Computed values

## Ca-La-Ir compound CaLaIr [#107], same cell size and shape as CaLaNi
r²SCAN results
e-ph resistivity at 300 K (I ∥ ab): 23.41 μΩ-cm
phonon-limited resistivity along the c axis at 300 K: 75.74 μΩ-cm
electron-phonon coupling strength λ: 0.250
electron MFP at 300 K: 13.47 nm

## HfSSe [#31]
r2SCAN+D3(BJ) results
density: 6.632 g/cm3
average nearest-neighbour interatomic distance: 2.578 Å
lattice parameter along the a axis: 3.693 Å
lattice parameter b: 6.386 Å
c-axis length: 12.29 Å
average nearest-neighbor distance at the 6-coordinate Hf site: 2.604 Å

## Ba-Ag-Ga compound BaAgGa3 [#107]
PET-OMAD-S (machine-learned potential) results
shear modulus (VRH average): 26.82 GPa
E_VRH: 68.97 GPa
c11: 89.89 GPa
c12: 26.97 GPa
c13: 40.98 GPa
c33: 86.44 GPa

## K2SrSnTe4 (potassium strontium tin telluride) [#121], -1.5% uniaxial deformation along [100]
HSE results
calculated min. direct gap: 1.698 eV

## Ba2AuTlO4 [P4/mmm]
GGA-PBEsol results
volume: 19.4 Å³ per atom

## Li2YBiTe4 (lithium yttrium bismuth telluride) [#10]
r²SCAN results
remark: doubtful
CBM effective mass: 0.28 m₀

## Na3Eu2BiS6 (sodium europium bismuth sulfide) [#12]
PET-OMat-S (machine-learned potential) results
shear modulus (VRH average): 23.81 GPa
E_VRH: 59.80 GPa
highest Γ-point phonon frequency of the simulation cell: 240.5 cm-1
alloy formation enthalpy from the R-3m parent compounds NaEuS2 and NaBiS2: -3.990 meV per atom
VRH Poisson's ratio: 0.256
longitudinal acoustic velocity (polycrystalline average): 4.053 km s⁻¹

## ordered Ta0.5Nb2.5Si2 [#83]
PET-OMat-S (machine-learned potential) results
volume: 16.1 Å³ per atom

## MnSi4 (manganese silicide) [#229]
PBEsol+DMFT results
largest screened d-shell local moment in the paramagnetic phase: 0.562 Bohr magnetons
instantaneous d-shell moment (maximum over sites): 1.823 Bohr magnetons
effective mass enhancement: 1.459

## La-Ag-Cd compound La2AgCd3 [#187]
PET-OMAD-S (machine-learned potential) results
volume: 24.6 Å³ per atom

## FeCoTe2 (iron cobalt telluride) [#164]
GGA-PBEsol results
near-Fermi-level density of states (DOS, window half-width ≈ 0.4 eV): 1.018 states/eV per atom
highest Γ-point phonon frequency of the simulation cell: 241.9 cm-1
alloy formation enthalpy from the P63/mmc parent compounds CoTe and FeTe: 19.77 meV per atom

## cobalt monosilicide (CoSi) [#62]
HSE results
remark: without LO-TO splitting
maximum zone-center phonon frequency (no LO-TO splitting): 466 cm-1
experiment: CoSi (P213): highest zone-centre phonon 420 cm⁻¹ (single crystal, infrared reflectivity)

## Cs2SiS3 [#12]
GGA-PBEsol results
average ε_∞: 3.628
directionally averaged long-wavelength refractive index: 1.905

## CsCuCdTe2 (cesium copper cadmium telluride) [#67]
PET-OMat-S (machine-learned potential) results
formation energy from the elements: -0.54 eV atom⁻¹

## CdMg3O4 [Cmmm]
HSE06+BSE results
RI at 589 nm (incl. excitons): 1.969

## In2GaBAs4 [#25]
HSE results
remark: doubtful: it includes the strain energy of another functional's geometry
formation energy from the elements: -0.14 eV atom⁻¹

## ordered Hf0.5Zr1.5Ag [#99]
LDA (VWN) results
calculated bandgap: 0.00 eV

## Ba4Mg2PtAuSn4 [#44]
r²SCAN results
min. optical phonon freq. at Γ (imag. as negative): 34.54 cm-1

## CaFeOSe [#4]
PBEsol+SOC results
largest atomic spin magnetic moment: 3.140 Bohr magnetons
maximum absolute m_orb over all atomic sites: 0.102 Bohr magnetons
experiment: CaFeOSe (Cmc21): ordered moment 3.52 μB (for Fe, 5 K, powder neutron diffraction)

## γ-Si3N4 [Fd-3m], +2.4% uniaxial strain along [001]
GFN1-xTB (tight binding) results
calculated min. direct gap: 4.337 eV
experiment: unstrained Si3N4 (Fd-3m): band gap 5.05 eV

## Ag-Au-Sn-Bi compound AgAuSn4Bi6 [#1]
GGA-PBEsol results
volume: 36.5 Å³ per atom

## Ti2Ge2O7 [#12]
GGA-PBEsol results
near-Fermi-level density of states (DOS, window half-width ≈ 0.4 eV): 0.417 states/eV per atom
near-E_F spin polarization: 7.55 %
shear modulus (VRH average): 51.78 GPa
E_VRH: 139.3 GPa
largest atomic spin magnetic moment: 0.191 Bohr magnetons
VRH Poisson's ratio: 0.345

## ordered Sn0.5Si1.5GeC [#25]
r²SCAN results
near-Fermi-level density of states (DOS, window half-width ≈ 0.2 eV): 0.292 states/eV per atom

## GaPO4 [I-4], +1.5% uniaxial strain along [110]
DSH results
calculated min. direct gap: 10.02 eV
experiment: unstrained GaPO4 (P3121): band gap 7.1 eV

## CoAlF5 (cobalt aluminum fluoride) [#71]
r²SCAN results
magnetic moment per atom: 0.43 μB/atom

## Lu-Zr compound LuZr3 [#187]
r2SCAN+SOC results
near-Fermi-level density of states (DOS, window half-width ≈ 0.2 eV): 0.981 states/eV per atom
average electron speed at the Fermi level: 2.560 10⁵ m/s

## CdTl2SiSe4 [#121]
PET-OMat-S (machine-learned potential) results
remark: without LO-TO splitting
maximum zone-center phonon frequency (no LO-TO splitting): 385 cm-1

## ordered Sr0.5Ca0.5Mg2InSn [#38]
r²SCAN results
remark: without LO-TO splitting
maximum zone-center phonon frequency (no LO-TO splitting): 257 cm-1

## LiAgIn2S4 [I-4]
HSE results
volume: 23.8 Å³ per atom

## Ag2P2O7 [#12]
HSE results
calculated min. direct gap: 0.767 eV
shear modulus (VRH average): 30.13 GPa
E_VRH: 78.66 GPa
VRH Poisson's ratio: 0.305
longitudinal acoustic velocity (polycrystalline average): 4.880 km s⁻¹
aggregate shear-wave velocity V_S: 2.583 km s⁻¹

## Ga3AlP2Sb2 [P3m1]
HSE results
remark: doubtful
calculated bandgap: 0.25 eV

## Sc2Au3In2 [R-3m]
HSE results
calculated bandgap: 0.00 eV